| formula | symmetry | case | measured | functional | remark | result |
|---|---|---|---|---|---|---|
| SnTaSrBaO<sub>6</sub> | P4/mmm | superlattice with a 2 + 2 repeat | - | r²SCAN | - | electronic density of states near the Fermi level (within about 0.4 eV) 0.187 states/eV per atom |
| PtAs2 | C2/c | - | PtAs2 (cubic pyrite, Pa-3): bulk modulus 224 GPa (powder, synchrotron X-ray diffraction in diamond anvil cell) | MACE-MPA-0 (machine-learned potential) | - | compression modulus 113 GPa |
| ZrHfCN | C2/m | superlattice with a 1 + 1 repeat | - | r²SCAN | - | Hf–neighbour distance averaged over the 6 closest atoms 2.295 angstrom; Zr–neighbour distance averaged over the 6 closest atoms 2.323 angstrom |
| HfTe2 | - | sheet, two layers, turned 180°, Te over Hf | - | PBE+D3(BJ) | - | electronic density of states near the Fermi level (within about 0.2 eV) 0.286 states/eV per atom; bilayer binding energy 0.449 J/m^2 |
| SnS<sub>2</sub> | - | 2D sheet, bilayer, 180° twist, S on top of Sn | - | PBE | - | conduction band minimum below the vacuum level 5.3 eV |
| YCl | - | 2D sheet, bilayer, 180° twist, Cl on top of Y | - | PBE+D3(BJ) | - | work function φ 4.8 eV |
| GaInSeTe | - | 2D sheet, bilayer, 180° twist, Te on top of In | - | HSEsol | - | computed bandgap 1.7 eV |
| SnGeC<sub>2</sub> | P6<sub>3</sub>mc | - | - | GLLB-SC | - | direction-averaged hole mass m<sub>h</sub> (harmonic mean) 0.291 m₀ |
| HfNbZrCN<sub>2</sub> | P4/mmm | superlattice with a 1 + 1 repeat | - | PET-OMat-S (machine-learned potential) | - | formation energy per atom -1.3 eV/atom |
| Pt<sub>6</sub>SbAs | P4/nmm | superlattice with a 2 + 2 repeat | - | PBE | - | electronic density of states near the Fermi level (within about 0.4 eV) 0.471 states/eV per atom |
| face-centered cubic Ir | - | - | band gap 0 eV (a metal, no gap) | revPBE | - | computed bandgap 0.0 eV |
| InAlAs2 | R3m | - | - | SevenNet-l3i5 (machine-learned potential) | - | average volume per atom 27 Å3/atom |
| WMoSe2S2 | P-6m2 | 2 + 2 superlattice | - | PBE | doubtful: it includes the strain energy of another functional's geometry | formation energy per atom -0.7 eV/atom |
| Hg<sub>2</sub>CdZnS<sub>4</sub> | Pm | superlattice with a 1 + 1 repeat | - | PBEsol | - | formation energy per atom -0.4 eV/atom |
| Bi<sub>2</sub>SSe<sub>2</sub> | - | 2D sheet | - | PBEsol+D3(BJ) | - | computed bandgap 1.0 eV |
| WSSe | - | 2D sheet, two monolayers in the same orientation, sulfur above tungsten | - | HSE06@PBE | doubtful | conduction band minimum below the vacuum level 3.0 eV |